According to PBEsol, monoclinic HfNb2MoC4 in C2/m (+1.5% [001] uniaxial strain) has a theoretical band gap of 0.00 eV.
At the DD-RSH-CAM level, tetragonal SrHfSe3 in I4/mcm shows a theoretical band gap of 1.37 eV.
At the r²SCAN level, Cu2Al5 in R-3m (-1.6% biaxial strain in the (0001) plane) shows a theoretical band gap of 0.00 eV.
According to r2SCAN+rVV10, MgTiN2 in P3m1 has a theoretical band gap of 1.87 eV.
At the WC level, trigonal RuAl5 in P-3m1 shows a theoretical band gap of 0.00 eV.
According to HSE06, tetragonal SnPb2Si13 in P-42m (biaxial ε∥ = +1.2%, (001) plane) has a theoretical band gap of 0.37 eV.
According to LDA, tetragonal MnNi6Ga in P4/mmm has a theoretical band gap of 0.00 eV.
According to HSE06+D3(BJ), monoclinic Ti4SnS10 in C2/m (lattice parameters set to Hf4SnS10 values) has a theoretical band gap of 1.17 eV.
At the LDA level, monoclinic Au2SiSe3 in Cc shows a theoretical band gap of 0.74 eV.
At the N12-SX level, velikite (Cu2HgSnS4) (biaxial ε∥ = -3%, (001) plane) shows a theoretical band gap of 0.85 eV. Measurements on unstrained Cu2HgSnS4 (I-42m) find a band gap of 0.83 eV (powder, UV/Vis/NIR diffuse reflectance).
At the r2SCAN+rVV10 level, Nb (biaxial ε∥ = -1.6%, (110) plane) shows a theoretical band gap of 0.00 eV. As measured, unstrained Nb (Im-3m) has a band gap of 0 eV (a metal, no gap).
At the r²SCAN level, monoclinic Ba2SbGeAs in P2_1/m shows a theoretical band gap of 0.00 eV.
At the HSEsol+SOC level, orthorhombic Mg2ZrTaN4 in Imma (Imma ordering, 46% unlike pairs) shows a theoretical band gap of 0.00 eV.
At the r²SCAN level, NbPt in P2/m (on the lattice of NbRh) shows a theoretical band gap of 0.00 eV. Measurements on unstrained NbPt (phase not stated) find a band gap of 0 eV (a metal, no gap).
According to PBEsol, orthorhombic HfZrMoTiO8 in P222 (-0.8% [010] uniaxial strain) has a theoretical band gap of 0.00 eV.
At the PBEsol level, Sn4SSe2Te in P2/m (at 1.5 GPa) shows a theoretical band gap of 0.00 eV.